Calculated properties

Formula & Space group & System & Theory & Magnetic moment [μB/atom] & measured \\
\hline
rhombohedral Fe2CoNi2 intermetallic & No. 166 & - & r2SCAN & 1.74 & - \\
tetragonal ordered Ni3Ga0.5Al0.5 & No. 123 & - & PBE & 0.20 & - \\
FeBiCl & Pmn21 & - & PBE & 0.89 & - \\
Co2NiCu & P-6m2 & - & PBE & 1.00 & - \\
cubic lithium lead titanium hydride (LiPbTiH6) & No. 216 & - & WC & 0.05 & - \\
cubic NiFe intermetallic & No. 221 & at 5 GPa & LDA & 1.65 & Fe0.5Ni0.5 (alloy, Fm-3m) at ambient pressure: saturation moment per atom 1.65 μB (magnetisation) \\
PdNi & R-3m & - & PBEsol & 0.54 & - \\
rhombohedral PtFe intermetallic & No. 166 & - & WC & 1.58 & PtFe (P4/mmm): saturation moment per atom 1.7 μB (magnetization) \\